When FeZn2Al4Ga2 in Amm2, orthorhombic is calculated with HSE06, the calculated VBM–CBM gap is 0.00 eV.
We ran HSE06 on RuNi4Ag3 in P1, triclinic and found that its calculated VBM–CBM gap is 0.00 eV.
We ran HSEsol on the (100) surface of Nb4Au in C2/m (13.4 Å film) and found that its calculated VBM–CBM gap is 0.00 eV.
We ran HSE06 on C40 TaSi2 in P6422 and found that its calculated VBM–CBM gap is 0.00 eV. In the lab, TaSi2 (P6422) shows a band gap of 0 eV (a metal, no gap).